Computed values

LaPd2Si (R-3m); PET-OMAD-S (machine-learned potential); lowest optical phonon at the zone centre (negative if imaginary): 73.14 cm⁻¹
LiScNiSi (F-43m), biaxial ε_∥ = +2.4%, (001) plane; GGA-PBEsol; energy relative to the unstrained cell: 9.643 meV/atom; mean in-plane stress, positive in tension: 4.913 GPa
Hf3AuAl3Si2 (P-62m); optB88-vdW; volume: 17.2 Å³ per atom
SrMg2P2 (I4/mmm); SCAN; calculated smallest direct gap: 1.702 eV
ordered Ba0.25Sr0.75Cl2 (Pm-3m); r²SCAN; density: 3.194 g/cm³; mean distance to the nearest neighbour: 3.054 Å; lattice constant a: 7.084 Å; mean distance from Sr to its 8 nearest neighbours: 3.047 Å; mean distance from Ba to its 8 nearest neighbours: 3.129 Å
K2ThCu2S4 (C2/m); CAM-B3LYP+SOC; calculated band gap: 4.81 eV [expt.: band gap 2.17 eV (optical measurement)]
SrIrGe3 (I4mm), fixed SrNiGe3 cell; GGA-PBEsol; density of states within about 0.2 eV of the Fermi level: 0.321 states/eV per atom; Drude plasma energy (mean over directions): 4.264 eV; Drude plasma energy (in the basal plane): 3.938 eV; Drude plasma energy (along c): 4.851 eV; resistivity times mean free path, ρλ (mean over directions): 18.59 10⁻¹⁶ Ω m²; resistivity times mean free path, ρλ (in the basal plane): 22.31 10⁻¹⁶ Ω m²
h-TiAl2, -3% biaxial strain parallel to (100), zero out-of-plane strain; EAM (force field) (remark: without LO-TO splitting); highest zone-center phonon frequency: 453 cm⁻¹